Computed values

Q: What does HSE06 give for monoclinic GaAl3N3As [Cm] (at 6 GPa)?
A: The calculated band gap is 0.0 eV.

Task: estimate the PBEsol result for rhombohedral In2Al5P3As4 [R3m].
Answer: transverse speed of sound in a polycrystal 3.105 km/s and elastic Debye temperature 361.1 K

Task: estimate the PBEsol result for tetragonal Al5N2As3 [I-4m2] (on the lattice of Ga5N2As3).
Answer: lowest optical phonon at the zone centre (negative if imaginary) 72.50 cm⁻¹

Task: estimate the PBEsol result for tetragonal NaCdPO4 [I-4] (-1.5% biaxial strain in the (100) plane).
Answer: volume 15 Å³ per atom
As measured, unstrained NaCdPO4 (Pna21) has a volume of 12.71 Å³/atom (diffraction).

Task: estimate the PBEsol result for trigonal Al2NP [P3m1] (-0.8% biaxial strain in the (11-20) plane).
Answer: lowest optical phonon at the zone centre (negative if imaginary) 143.7 cm⁻¹

Task: estimate the r2SCAN result for tetragonal AgCuZnGeSe4 [I-4].
Answer: lowest optical phonon at the zone centre (negative if imaginary) 41.89 cm⁻¹, mean lattice thermal conductivity at 300 K 1.914 W/(m K), lattice thermal conductivity across the c axis at 300 K 1.938 W/(m K), lattice thermal conductivity along the c axis at 300 K 1.867 W/(m K) and mean lattice thermal conductivity at 300 K with a single isotope of each element 1.925 W/(m K)

Task: estimate the LDA result for MgCdO2 [R-3m] (+0.8% biaxial strain in the (0001) plane).
Answer: calculated smallest direct gap 1.778 eV

Q: What does RS-DDH give for BeNaAgSiSe4 [I-4] (-2.4% uniaxial strain along [110], other dimensions held)?
A: The calculated smallest direct gap is 2.938 eV.

Q: What does LDA give for Bi3AlTe6 [R3m]?
A: The elastic constant C33 is 46.67 GPa, the elastic constant C44 is 17.67 GPa and the Poisson's ratio (Hill average) is 0.315.

Q: What does PET-OMAD-S (machine-learned potential) give for tetragonal CuAuCdSnTe4 [I-4]?
A: The shear modulus (Hill average) is 14.40 GPa, the Young's modulus (Hill average) is 39.27 GPa, the elastic constant C11 is 58.92 GPa, the elastic constant C12 is 43.65 GPa, the elastic constant C13 is 41.91 GPa and the elastic constant C33 is 60.53 GPa.

Task: estimate the r2SCAN result for LiBSe2 [I-42d].
Answer: density 4.103 g/cm³, mean distance to the nearest neighbour 2.194 Å, lattice constant a 5.682 Å, lattice constant c 8.809 Å and mean distance from the Li site to its 4 nearest neighbours 2.543 Å

Task: estimate the r2SCAN result for orthorhombic Ag3Sb [Pmmn].
Answer: lattice constant a 4.885 Å, lattice constant b 5.989 Å, lattice constant c 5.324 Å, density 9.498 g/cm³, mean distance to the nearest neighbour 2.954 Å and mean distance from Sb to its 12 nearest neighbours 3.031 Å
Measurements on Ag3Sb (Pmmn) find a = 4.85, b = 5.99, c = 5.24 Å (diffraction, on the paper's own axes). Measurements on Ag3Sb (dyscrasite, Pmm2) find a density of 9.74 g/cm³.